Simulation summary

With r2SCAN+U, we obtain for Mn$_{2}$As$_{2}$O$_{7}$ (manganese pyroarsenate) [C2/c] a bulk modulus of 110 GPa.

With DFT-r2SCAN, we obtain for UNTe [P4/nmm] a bulk modulus of 40 GPa.

With r2SCAN+U+rVV10, we obtain for the (100) Ti$_{5}$Sn$_{2}$O$_{12}$ surface [P2$_{1}$/m] a specific surface energy of 0.06 J m⁻².

With DFT-r2SCAN, we obtain for ReSi15N32 [R-3] a theoretical VBM–CBM gap of 1.70 eV.

Calculations on HfTi3O8 [C222] with r2SCAN+rVV10 yield a ρ of 5.20 g/cm^3, a decomposition energy (negative if stable) of 39 meV/atom and a cohesive energy of 7.15 eV/atom.

With a fit to the RPA's screening (on r2SCAN's bands), we obtain for Cd$_{6}$Zn(SH)S$_{6}$Cl [Pmn2$_{1}$] a reciprocal screening length of 1.22 Å⁻¹.

Calculations on ZnGa$_{2}$Se$_{2}$S$_{2}$ [C2] with DFT-HSE06 yield a theoretical VBM–CBM gap of 2.74 eV.

With DFT-r2SCAN, we obtain for CeZr$_{2}$N$_{4}$ [C2/m] a ρ of 6.78 g/cm^3, a decomposition energy (negative if stable) of 17 meV/atom and a cohesive energy of 6.67 eV/atom.

Calculations on the (110) surface of Sc4ZrN5 [I4/mmm] (slab: large) with DFT-r2SCAN yield an adsorption energy E$_{ads}$ of O at the r2SCAN level of -0.40 eV.

Calculations on Ca$_{2}$AlSbO$_{6}$ [P2$_{1}$/c] with DFT-HSE06 yield a theoretical VBM–CBM gap of 5.23 eV.

With DFT-PBEsol, we obtain for Sc$_{3}$Ni$_{7}$B$_{2}$ [P6$_{3}$/mmc] a shear modulus G of 87 GPa and a Young's modulus of 224 GPa.

Calculations on calciotantite (CaTa$_{4}$O$_{11}$) with DFT-HSE06 yield a theoretical VBM–CBM gap of 5.15 eV. When it is measured, the band gap is 4.5 eV (optical transmission).

Calculations on Hf$_{2}$Zr$_{4}$Ru$_{5}$Pt$_{2}$ [P4/m] with DFT-r2SCAN yield a heat of formation of -0.76 eV/atom.

Calculations on ZnBe$_{2}$Te$_{3}$ [Cc] with DFT-HSE06 yield a theoretical smallest direct gap of 3.11 eV.

Calculations on BiCu$_{3}$Ni$_{4}$O$_{12}$ [Im-3] with r2SCAN+rVV10 yield a heat of formation of -1.01 eV/atom.

With DFT-r2SCAN, we obtain for SrGeF$_{6}$ (strontium hexafluorogermanate) [R-3] a heat of formation of -3.33 eV/atom.

Calculations on intermetallic SmPd2Pb [#51] with DFT-PBEsol (remark: 4f levels left out) yield a theoretical VBM–CBM gap of 0.00 eV.

Calculations on Cr$_{2}$WMo$_{2}$O$_{12}$ [Pbcn] with DFT-HSE06 yield a theoretical VBM–CBM gap of 4.30 eV.

With DFT-HSE06, we obtain for Ca$_{2}$HfO$_{4}$ [Pbca] a theoretical smallest direct gap of 6.16 eV.

With DFT-r2SCAN, we obtain for FeRh$_{3}$Zn$_{2}$ [P-3m1] a maximum local magnetic moment of 3.44 μ_B, a μ_0M_s of 0.00 T, a magnitude of the spin polarization at the Fermi level of 0.00 % and an energy change from FM to the most stable non-FM ordering of -43 meV per magnetic atom.

Calculations on NaCuO$_{2}$ (sodium cuprate(III)) [Cmcm] with DFT-r2SCAN yield a bulk modulus of 56 GPa.

With DFT-HSE06, we obtain for HgCdTe$_{2}$ [P4$_{2}$/m] a theoretical VBM–CBM gap of 1.98 eV.

Calculations on Hf$_{2}$ON$_{2}$H$_{2}$ [R-3m] with r2SCAN+D4 yield a mean atomic volume of 10.2 Å³/atom.

With DFT-r2SCAN, we obtain for Ru$_{2}$AlSi [Fm-3m] a bulk modulus of 259 GPa.

With DFT-r2SCAN, we obtain for PbTa$_{2}$S$_{4}$ [Pmc2$_{1}$] a heat of formation of -1.10 eV/atom.

With DFT-HSE06, we obtain for MgNb$_{2}$O$_{6}$ (magnesium niobate) [P-31m] a magnetic moment of 0.00 Bohr magnetons per atom.

Calculations on the (11-21) surface of V2C [P-31m] with DFT-r2SCAN yield a workfunction of 4.59 eV.

With DFT-HSE06, we obtain for K$_{4}$MgO$_{3}$ [Cc] a theoretical smallest direct gap of 3.31 eV.

With r2SCAN+rVV10, we obtain for the (001) surface of CsAc3SbAsTe2 [P2/m] (remark: may be polar) a specific surface energy of 0.79 J m⁻².

With r2SCAN with independent particles and HSE06's gap, at long wavelengths, we obtain for Ba2Cd3O5 [C2/m] (gap: HSE06, wavelength: 589, thickness: 500) a static refractive index in the independent-particle approximation of 2.10 and an independent-particle birefringence Δn in the long-wavelength limit of 0.047.

Calculations on the (11-20) Zn$_{2}$TeSe surface [R3m] with the study of adsorption in HSE06+D4 (starting from r2SCAN's structures) yield a ΔE$_{ads}$(CO) at the HSE06-D4 level of -0.37 eV.

With DFT-r2SCAN, we obtain for YS2 [P21/c] a theoretical VBM–CBM gap of 0.71 eV.